Calculated properties

Calculations on Sc6CuAuIn4 [I4/mmm] with r2SCAN (remark: without LO-TO splitting) yield an ω_max(Γ) of 247 cm^-1.
Calculations on ZnGa2 [Fm-3m, #225] with RPA@r²SCAN yield a formation enthalpy of 0.1 eV/atom.
Calculations on Sc5InN6 [P2/m, #10] with PBEsol yield a formation enthalpy of -1.7 eV/atom.
Calculations on YSH [P-6m2, #187] (-1.6% biaxial strain in the (11-20) plane) with PET-OMat-S (machine-learned potential) yield a mean atomic volume of 15 Å3/atom.
With r2SCAN, we obtain for NaLiCu2Br4 [I222, #23] (remark: doubtful: it relaxed to a cell whose proportions differ from the given one's by over 8%) a hole effective mass mh* harmonically averaged over directions of 1.305 m₀.
Calculations on HfTi2S5Se [P3m1, #156] with optPBE-vdW yield an electronic density of states near the Fermi level (within about 0.2 eV) of 0.157 states/eV per atom.
Calculations on Ti2CoIr3 [R-3m, #166] with PBEsol+SOC yield an electronic density of states near the Fermi level (within about 0.2 eV) of 1.272 states/eV per atom.
With SCAN+rVV10, we obtain for Pt (+3% uniaxial strain along [111]) a mean atomic volume of 15 Å3/atom. Experimentally, unstrained Pt (Fm-3m) has a volume of 15.08 Å³/atom (diffraction).
With SevenNet-l3i5 (machine-learned potential), we obtain for Be2HgZnS4 [Cm, #8] a mean atomic volume of 19 Å3/atom.
With PET-OMat-S (machine-learned potential), we obtain for KCoTe2 [R3m, #160] (remark: without LO-TO splitting) an ω_max(Γ) of 218 cm^-1.
With HSE06, we obtain for CuSnAs [P63mc, #186] a calculated Eg of 0.0 eV.
Calculations on AlRuGa [Pmmm, #47] with r2SCAN yield a formation enthalpy of -0.5 eV/atom.
With PET-OMat-S (machine-learned potential), we obtain for B7P3As2Sb2 [R3m, #160] a mean atomic volume of 14 Å3/atom.
With r²SCAN+SOC, we obtain for Ag5BiF8 [C2/m] (remark: doubtful: it includes the strain energy of another functional's geometry) a formation enthalpy of -1.5 eV/atom.
With r2SCAN, we obtain for Co2GaGe2 [P-3m1, #164] (remark: without LO-TO splitting) an ω_max(Γ) of 306 cm^-1.
Calculations on Hg2Mg4SeTe5 [P3m1] (-0.8% uniaxial strain along [11-20]) with PBEsol (remark: without LO-TO splitting) yield an ω_max(Γ) of 294 cm^-1.